Calculated properties

revPBE predicts that AuCu3-type YPt3 has a volume of 17.8 Å³ per atom. Measurements on YPt3 (Pm-3m) find a volume of 16.93 Å³/atom (diffraction).
HSE06+D3 predicts that TmPt3 (Pm-3m) has a volume of 15.8 Å³ per atom. Measurements on it find a volume of 16.48 Å³/atom (diffraction).
r2SCAN predicts that zero-dimensional perovskite Cs4PbBr6 has a volume of 43.9 Å³ per atom. Measurements on it find a volume of 42.74 Å³/atom (293 K, diffraction).
PBE+D3 gives tetragonal TlSe (I4/mcm) a volume of 28.2 Å³ per atom. Experiment gives it a volume of 28.02 Å³/atom (diffraction).
HSEsol gives Zr2InC MAX phase (P63/mmc) a volume of 17.9 Å³ per atom.
PBE+D3 gives Pb2(VO)3(SeO3)5 (Pnma) (remark: D3 may have made this false) a volume of 14.8 Å³ per atom. Measurements on it find a volume of 14.74 Å³/atom (293 K, diffraction).
BEEF-vdW predicts that NaBrO3 (P213) has a volume of 16.2 Å³ per atom. As measured, it has a volume of 15.09 Å³/atom (diffraction).
PET-MAD (a learned potential that was trained on r²SCAN), at its own relaxed structure and not DFT's predicts that cubic NbN has a volume of 10.8 Å³ per atom. Experimentally, NbN (Fm-3m) has a volume of 10.50 Å³/atom (diffraction).
optB86b-vdW gives SrSn2Se4 (Fdd2) (remark: it relaxed far from the starting structure) a volume of 29.7 Å³ per atom. Experimentally, SrSn2Se4 (Fdd2) has a volume of 28.99 Å³/atom (293 K, diffraction).
r2SCAN predicts that Cs2Hg3S4 (Ibam) has a volume of 30.1 Å³ per atom. In the lab, Cs2Hg3S4 (Ibam) shows a volume of 29.19 Å³/atom (293 K, diffraction).
vdW-DF2 predicts that NaAlGe (P4/nmm) has a volume of 22.8 Å³ per atom. When it is measured, the volume is 21.46 Å³/atom (diffraction).
vdW-DF2 predicts that cubic Laves phase ScNi2 has a volume of 14.6 Å³ per atom. In the lab, it shows a volume of 13.84 Å³/atom (diffraction).
r2SCAN gives Mo2N (I41/amd) a volume of 11.9 Å³ per atom. As measured, Mo2N (I41/amd) has a volume of 11.76 Å³/atom (diffraction).
B3LYP predicts that B2 ScPt has a volume of 18.4 Å³ per atom. As measured, ScPt (Pm-3m) has a volume of 17.48 Å³/atom (diffraction).
PBE+D3 predicts that CaZn2P2 (P-3m1) has a volume of 18.4 Å³ per atom. As measured, it has a volume of 19.31 Å³/atom (diffraction).
r2SCAN predicts that TaPt3 (P21/m) has a volume of 15.6 Å³ per atom. In the lab, it shows a volume of 15.35 Å³/atom (diffraction).